Computed values

MnScF7 (P21) was studied in r2SCAN+U shifted to the HSE06 gap, where its index of refraction along a at a wavelength of 589 nm equals 1.64, its refractive index for 589 nm light polarised parallel to the b-axis equals 1.67 and its n(589 nm, E ⊥ ab) equals 1.72.
Within r2SCAN+rVV10 shifted to the HSE06 gap, C12H9Cl3N2Sn (No. 2) is found to have a RI (589 nm, ⊥ bc plane) of 1.66, a n(589 nm) at 25° from the b axis of 1.96 and a n at 589 nm along the indicatrix axis 41° from the crystallographic c axis of 2.71.
RbNa2NbO4 (No. 121) was studied in r2SCAN shifted to the HSE06 gap, where its index of refraction at 589 nm for light polarized perpendicular to the c-axis equals 1.73 and its refractive index n in the crystallographic c direction at λ = 589 nm equals 1.74.
Within r2SCAN shifted to the HSE06 gap with spin–orbit coupling, Cs4Zn2PbGe (No. 38) is found to have an index of refraction along a at a wavelength of 589 nm of 3.68, a refractive index for 589 nm light polarised parallel to the b-axis of 2.85 and a refractive index n in the crystallographic c direction at λ = 589 nm of 3.80.
Na2TlInSe4 (No. 82) was studied in r2SCAN+rVV10 shifted to the HSE06 gap, where its index of refraction at 589 nm for light polarized perpendicular to the c-axis equals 2.76 and its refractive index n in the crystallographic c direction at λ = 589 nm equals 2.71.
InCrO4F (No. 12) was studied in r2SCAN shifted to the HSE06 gap, where its RI (589 nm, ⊥ bc plane) equals 1.96, its refractive index n in the crystallographic c direction at λ = 589 nm equals 1.99 and its refractive index for 589 nm light polarised parallel to the b-axis equals 2.03.
Within r2SCAN+rVV10 shifted to the HSE06 gap, C14H6N2O4 (P-1) is found to have a n at 589 nm along the indicatrix axis 44° from the crystallographic c axis of 1.56, a n(589 nm) at 43° from the b axis of 2.47 and a refractive index at 589 nm for light polarized at 45° to a of 2.67.
Within r2SCAN+rVV10 shifted to the HSE06 gap, RbTmSnCl6 (No. 149) is found to have an index of refraction at 589 nm for light polarized perpendicular to the c-axis of 1.85 and a refractive index n in the crystallographic c direction at λ = 589 nm of 1.78.
Within r2SCAN+U shifted to the HSE06 gap, FeAs2O4 (No. 135) is found to have an index of refraction at 589 nm for light polarized perpendicular to the c-axis of 2.01 and a refractive index n in the crystallographic c direction at λ = 589 nm of 2.11.
Within r2SCAN shifted to the HSE06 gap, Ca2RhNbO6 (No. 14) is found to have a n at 589 nm along the indicatrix axis 20° from the crystallographic c axis of 2.43, a refractive index at 589 nm for light polarized at 54° to a of 2.45 and a refractive index for 589 nm light polarised parallel to the b-axis of 2.49.
Within r2SCAN+U shifted to the HSE06 gap, VPO4 (Pnma) is found to have an index of refraction along a at a wavelength of 589 nm of 1.85, a refractive index for 589 nm light polarised parallel to the b-axis of 1.78 and a refractive index n in the crystallographic c direction at λ = 589 nm of 1.86.
Li5AlSi2O8 (No. 5) was studied in r2SCAN shifted to the HSE06 gap, where its n at 589 nm along the indicatrix axis 18° from the crystallographic c axis equals 1.57, its refractive index for 589 nm light polarised parallel to the b-axis equals 1.58 and its refractive index at 589 nm for light polarized at 18° to a equals 1.59.
Th2Ta6O19 (No. 193) was studied in r2SCAN shifted to the HSE06 gap, where its index of refraction at 589 nm for light polarized perpendicular to the c-axis equals 2.17 and its refractive index n in the crystallographic c direction at λ = 589 nm equals 2.21.
Within r2SCAN shifted to the HSE06 gap, SmZnPO (No. 166) is found to have an index of refraction at 589 nm for light polarized perpendicular to the c-axis of 3.01 and a refractive index n in the crystallographic c direction at λ = 589 nm of 2.99.
BaCa(CO3)2 (No. 11) was studied in r2SCAN shifted to the HSE06 gap, where its n at 589 nm along the indicatrix axis 41° from the crystallographic c axis equals 1.56, its refractive index for 589 nm light polarised parallel to the b-axis equals 1.71 and its refractive index at 589 nm for light polarized at 25° to a equals 1.72. When BaCa(CO3)2 (P21/m) is measured, the refractive index is 1.525 (at 589 nm, least principal value, mineralogical optical data).
Within r2SCAN+rVV10 shifted to the HSE06 gap, Mn2GeSe4 (I-4) is found to have an index of refraction at 589 nm for light polarized perpendicular to the c-axis of 2.90 and a refractive index n in the crystallographic c direction at λ = 589 nm of 2.93.
CaRuO4 (I41/amd) was studied in r2SCAN shifted to the HSE06 gap, where its index of refraction at 589 nm for light polarized perpendicular to the c-axis equals 2.20 and its refractive index n in the crystallographic c direction at λ = 589 nm equals 2.40.
Cs3MnF7 (No. 127) was studied in r2SCAN+U shifted to the HSE06 gap, where its index of refraction at 589 nm for light polarized perpendicular to the c-axis equals 1.58 and its refractive index n in the crystallographic c direction at λ = 589 nm equals 1.59.
Within r2SCAN+rVV10 shifted to the HSE06 gap, MgIn6Cl8 (No. 148) is found to have an index of refraction at 589 nm for light polarized perpendicular to the c-axis of 2.35 and a refractive index n in the crystallographic c direction at λ = 589 nm of 2.49.
Within r2SCAN+rVV10 shifted to the HSE06 gap, C12H15FN2O4 (C2) is found to have a principal refractive index at 589 nm (axis nearly normal to the ab plane) of 1.57, a refractive index for 589 nm light polarised parallel to the b-axis of 1.73 and a refractive index at 589 nm for light polarized at 7° to a of 1.89.
Fe10OF19 (No. 38) was studied in r2SCAN+U shifted to the HSE06 gap, where its index of refraction along a at a wavelength of 589 nm equals 1.64, its refractive index for 589 nm light polarised parallel to the b-axis equals 1.60 and its refractive index n in the crystallographic c direction at λ = 589 nm equals 1.71.
Within r2SCAN+rVV10 shifted to the HSE06 gap, C20H18N4O12S2 (No. 2) is found to have a refractive index at 589 nm for light polarized at 38° to a of 1.70, a n at 589 nm along the indicatrix axis 48° from the crystallographic c axis of 1.83 and a n at 589 nm along the indicatrix axis 42° from the crystallographic c axis of 1.99.
Pb2Pt3O8 (C2/m) was studied in r2SCAN+rVV10 shifted to the HSE06 gap, where its refractive index for 589 nm light polarised parallel to the b-axis equals 2.72, its refractive index at 589 nm for light polarized at 12° to a equals 2.73 and its n at 589 nm along the indicatrix axis 32° from the crystallographic c axis equals 2.99.
Within r2SCAN shifted to the HSE06 gap, NiTeS (Pmn21) is found to have an index of refraction along a at a wavelength of 589 nm of 2.76, a refractive index for 589 nm light polarised parallel to the b-axis of 3.82 and a refractive index n in the crystallographic c direction at λ = 589 nm of 2.91.